- SrSnSSe (P4/mmm), using the SrPbSSe cell parameters: PBEsol minimum optical phonon frequency ω_min at the Γ point (imaginary modes negative) -114.6 1/cm
- RaSrBiAsO6 (R3): PET-MAD-S 1.6 (machine-learned potential) elastic modulus C44 40.73 GPa, Poisson's ratio (Voigt–Reuss–Hill average) 0.385, vL (polycrystal) 4.710 km s⁻¹, polycrystalline transverse sound velocity 2.035 km s⁻¹, Debye temperature from elastic constants 280.9 K
- BaMgGe (Pnma): r²SCAN (remark: doubtful) c lattice constant 8.696 Å
- HfMoS2Te2 (P-6m2): rVV10 mean atomic volume 24.3 Å³ per atom
- BeZn4S3Se2 (R3m): PBEsol (remark: without LO-TO splitting) maximum zone-center phonon frequency (no LO-TO splitting) 590 1/cm
- Zr2Mo3Al (R-3m): SevenNet-0 (machine-learned potential) bulk modulus B 166 GPa
- NbTaSi (I4/mmm): PBEsol computed band gap Eg 0.00 eV
- LiFeTi2O6 (R3): HSE06 (remark: not the ground state) lattice constant a 5.020 Å, c lattice constant 13.75 Å, ρ_calc 4.223 g/cc, mean nearest-neighbour distance 1.887 Å
- Na2SrSnS4 (I-42m): PBEsol+D3 formation energy -1.35 eV atom⁻¹
- CaFeO3 (Pm-3m), using the BaFeO3 cell parameters: HSE06 net spin moment 0.80 μB/atom
- Y2SiTe (P4/mmm): PBEsol formation energy -1.07 eV atom⁻¹
- cubic VFeSb: PBEsol Poisson's ratio (Voigt–Reuss–Hill average) 0.340, vL (polycrystal) 5.709 km s⁻¹, polycrystalline transverse sound velocity 2.813 km s⁻¹, Debye temperature from elastic constants 376.2 K
- BaCu4As2 (Cmmm), ε_biax = -1.2% in the (100) plane: PBEsol mean atomic volume 17.4 Å³ per atom; vs lab value: unstrained BaCu4As2 (R-3m): volume = 18.09 Å³/atom (diffraction)
- CuZr3N (Pmmm): r²SCAN mean atomic volume 17.2 Å³ per atom
- BaCF (C2/m): r²SCAN electron effective mass m* 0.88 m_0
- ordered LaTa0.5Nb1.5Ir2 (C222): r²SCAN density of electronic states g(E) within roughly 0.2 eV on either side of the Fermi level 0.621 states/eV per atom